{"compound": "tetragonal Cu2ZnSnS4", "space_group": "I-42m", "system": "Se incorporated on the Zn sublattice (Se_{Zn}), 1 in every 4 substituted", "method": "HISS", "calculated largest eigenvalue gap in the neighborhood of the Fermi level [eV]": 1.909, "calculated HOMO-LUMO energy gap ΔEHL [eV]": 1.909}
{"compound": "Ag2ZnAlF7", "space_group": "Imma", "method": "HSE06", "calculated largest eigenvalue gap in the neighborhood of the Fermi level [eV]": 3.833, "calculated HOMO-LUMO energy gap ΔEHL [eV]": 3.833}
{"compound": "Cs2NaAsBr6", "space_group": "Fm-3m", "method": "r²SCAN", "calculated largest eigenvalue gap in the neighborhood of the Fermi level [eV]": 2.740, "calculated HOMO-LUMO energy gap ΔEHL [eV]": 2.740}
{"compound": "monoclinic Ga6PAs5", "space_group": "Pm", "method": "WC", "calculated largest eigenvalue gap in the neighborhood of the Fermi level [eV]": 0.603, "calculated HOMO-LUMO energy gap ΔEHL [eV]": 0.603}
{"compound": "Ta2W2MoS10", "system": "two-dimensional crystal", "method": "HISS", "calculated largest eigenvalue gap in the neighborhood of the Fermi level [eV]": 1.469, "calculated HOMO-LUMO energy gap ΔEHL [eV]": 0.654}
{"compound": "trigonal Ga8As7Sb", "space_group": "P3m1", "system": "Al incorporated on the Ga sublattice (Al_{Ga}) (site 8 of 8), Al doping level: 4.17%", "method": "B3LYP", "remark": "doubtful: the cell isn't fully relaxed", "calculated largest eigenvalue gap in the neighborhood of the Fermi level [eV]": 0.437, "calculated HOMO-LUMO energy gap ΔEHL [eV]": 0.437}
{"compound": "scheelite-type BaWO4", "system": "Cu incorporated on the W sublattice (Cu_{W}), Cu doping level: 12.5%", "method": "HSE06", "remark": "doubtful", "calculated largest eigenvalue gap in the neighborhood of the Fermi level [eV]": 2.334}
{"compound": "rhombohedral Tl2InBiBr6", "space_group": "R3", "system": "neutral H interstitial (H_{i}), 30-atom simulation cell", "method": "DD-r2SCANH", "remark": "doubtful", "calculated largest eigenvalue gap in the neighborhood of the Fermi level [eV]": 1.551}
{"compound": "alpha-MoO3", "space_group": "Pnma", "system": "Fe substituting for Mo, 12.5% Fe", "method": "HSE06", "calculated largest eigenvalue gap in the neighborhood of the Fermi level [eV]": 2.109, "calculated HOMO-LUMO energy gap ΔEHL [eV]": 2.109, "total magnetization of the cell [μB]": 2, "largest local spin magnetic moment μ_spin [μB]": 1.980, "experiment": "undoped MoO3 (Pnma): band gap 2.8 eV (powder, diffuse reflectance)"}
{"compound": "monoclinic Ga5AlAs5Sb", "space_group": "Pm", "method": "r²SCAN", "calculated largest eigenvalue gap in the neighborhood of the Fermi level [eV]": 0.674, "calculated HOMO-LUMO energy gap ΔEHL [eV]": 0.674}
{"compound": "CsBrF6", "space_group": "R-3m", "system": "Te substituting for Br, 1 in 4", "method": "HSEsol", "calculated largest eigenvalue gap in the neighborhood of the Fermi level [eV]": 1.925, "calculated HOMO-LUMO energy gap ΔEHL [eV]": 1.762, "total magnetization of the cell [μB]": 1, "largest local spin magnetic moment μ_spin [μB]": 0.260}
{"compound": "tetragonal BSi2P", "space_group": "I-42d", "system": "Ga incorporated on the B sublattice (Ga_{B}), 1 in every 10 substituted", "method": "HSEsol", "calculated largest eigenvalue gap in the neighborhood of the Fermi level [eV]": 0.857, "calculated HOMO-LUMO energy gap ΔEHL [eV]": 0.857}
{"compound": "chalcopyrite AgInS2", "space_group": "I-42d", "system": "Na substituting for In, 1 in 8", "method": "mBEEF", "calculated largest eigenvalue gap in the neighborhood of the Fermi level [eV]": 1.143, "calculated HOMO-LUMO energy gap ΔEHL [eV]": 0.000, "experiment": "undoped AgInS2 (chalcopyrite, I-42d): band gap 1.91 eV (300 K, direct, unpolarised light, photoconductivity)"}
{"compound": "orthorhombic AlBNP", "space_group": "Pmc21", "method": "HSE06", "calculated largest eigenvalue gap in the neighborhood of the Fermi level [eV]": 1.587, "calculated HOMO-LUMO energy gap ΔEHL [eV]": 1.587}
{"compound": "orthorhombic CdHg2STe2", "space_group": "Imm2", "system": "Ga incorporated on the Hg sublattice (Ga_{Hg}) (next to 4 Te), 1 in every 10 substituted", "method": "HSE06", "calculated largest eigenvalue gap in the neighborhood of the Fermi level [eV]": 0.248, "calculated HOMO-LUMO energy gap ΔEHL [eV]": 0.000}
{"compound": "cubic BeZn3S4", "space_group": "P-43m", "system": "Ga incorporated on the Zn sublattice (Ga_{Zn}), 1 in every 12 substituted", "method": "SCAN0", "calculated largest eigenvalue gap in the neighborhood of the Fermi level [eV]": 2.632, "calculated HOMO-LUMO energy gap ΔEHL [eV]": 1.578, "total magnetization of the cell [μB]": 0.992, "largest local spin magnetic moment μ_spin [μB]": 0.343}